Formula, Symmetry, System, Method, Mean atomic volume [Å^3/atom], experiment
ScV2Ge, Cmcm, -, r²SCAN, 16.5, -
IrCo3Mn2, #164, -, r²SCAN, 12.5, -
CoAgCsF6, #2, -, r2SCAN+U, 16.2, -
Sn2BeN2, #19, -, r²SCAN, 15.6, -
WBi2O7, #3, -, r2SCAN+rVV10, 14.4, -
Ga3MoZr, #9, non-spin-polarized, r²SCAN, 16.3, -
Rb2(NH2)Cl, Pnma, -, r2SCAN+rVV10, 21.2, -
Mo2Mn3Si, P63/mmc, -, PBEsol, 12.3, -
PdHf2O5, P21/c, -, r²SCAN, 11.7, -
VYI5, #12, -, r2SCAN+U+rVV10, 38.0, -
HgBeO2, Immm, -, r2SCAN+rVV10, 13.9, -
post-perovskite magnesium metagermanate, -, -, r²SCAN, 9.1, "MgGeO3 (C2/c): volume 10.88 Å³/atom (293 K, diffraction)"
HfMn2Se4, #13, -, r2SCAN+rVV10, 21.8, -
Ba3HfO5, Amm2, -, r²SCAN, 18.0, -
Cd4Hg8Ag2Pd4S3, #115, -, r2SCAN+rVV10, 21.1, -
Mo2O3 (molybdenum sesquioxide), #61, -, r2SCAN+U, 11.8, -
CuBSeS, Cc, -, r²SCAN, 15.4, -
CaC2As2, #6, -, r²SCAN, 17.8, -
MoGe2 (molybdenum digermanide), #70, -, r²SCAN, 15.3, MoGe2 (Pnma): volume 15.65 Å³/atom (diffraction)
ScCo2Sn, I4/mmm, -, r²SCAN, 15.0, ScCo2Sn (Fm-3m): volume 14.81 Å³/atom (diffraction)
Bi2Se3, C2/m, -, r2SCAN+D4, 29.2, Bi2Se3 (R-3m): volume 28.38 Å³/atom (diffraction)
NbZr2SrN5, #12, -, r²SCAN, 13.1, -
WGa9, Cm, -, r²SCAN, 19.5, -
FeLiGeO4, #20, -, r2SCAN+U, 13.0, -